fluorite-type SrCl2 (space group Fm-3m) was studied in DFT (LDA) (remark: without LO-TO splitting), where its highest-frequency Γ mode without LO–TO splitting equals 196 cm^-1.

Within DFT (LDA), β-Sn (pressure: 3 GPa) (remark: without LO-TO splitting) is found to have a highest-frequency Γ mode without LO–TO splitting of 149 cm^-1. In experiments on Sn (β-Sn, I41/amd), the highest zone-centre phonon is 126.6 cm⁻¹ (Γ5 mode, zero-pressure value of fit to pressure data, Raman spectroscopy).

wurtzite HgS (space group P63mc) was studied in DFT-PBEsol (remark: without LO-TO splitting), where its highest-frequency Γ mode without LO–TO splitting equals 284 cm^-1. In experiments on HgS (P3121), the highest zone-centre phonon is 342 cm⁻¹ (Raman and infrared spectroscopy).

Within MEAM (force field), L12 PtCu₃ ([001] axis strained uniaxially by -1.2%) (remark: without LO-TO splitting) is found to have a highest-frequency Γ mode without LO–TO splitting of 204 cm^-1.

BaS₃ (space group P4̄2₁m, #113) was studied in PET-OMAD-S (machine-learned potential) (remark: without LO-TO splitting), where its highest-frequency Γ mode without LO–TO splitting equals 460 cm^-1.

AuPd2CuSn2 (space group P-3m1) was studied in PET-MAD-S 1.6 (machine-learned potential) (remark: without LO-TO splitting), where its highest-frequency Γ mode without LO–TO splitting equals 165 cm^-1.

HfGeN₂ (space group R3m, #160) was studied in DFT-PBEsol (remark: without LO-TO splitting), where its highest-frequency Γ mode without LO–TO splitting equals 655 cm^-1.

RuIrCuPt (space group P4mm, #99) was studied in DFT-r2SCAN (remark: without LO-TO splitting), where its highest-frequency Γ mode without LO–TO splitting equals 253 cm^-1.

Within DFT-PBEsol, Nb₄Al₂CN (space group P3̄m1, #164) (remark: without LO-TO splitting) is found to have a highest-frequency Γ mode without LO–TO splitting of 660 cm^-1.

MgAgAs-type LuPtSb was studied in DFT-PBEsol (remark: without LO-TO splitting), where its highest-frequency Γ mode without LO–TO splitting equals 149 cm^-1.

AlBN₂ (space group P4̄m2, #115) was studied in DFT-PBEsol (remark: without LO-TO splitting), where its highest-frequency Γ mode without LO–TO splitting equals 940 cm^-1.

Within PET-OMAD-S (machine-learned potential), ordered Ga₀.₅Al₀.₅Sb (space group P4̄m2, #115) (remark: without LO-TO splitting) is found to have a highest-frequency Γ mode without LO–TO splitting of 323 cm^-1.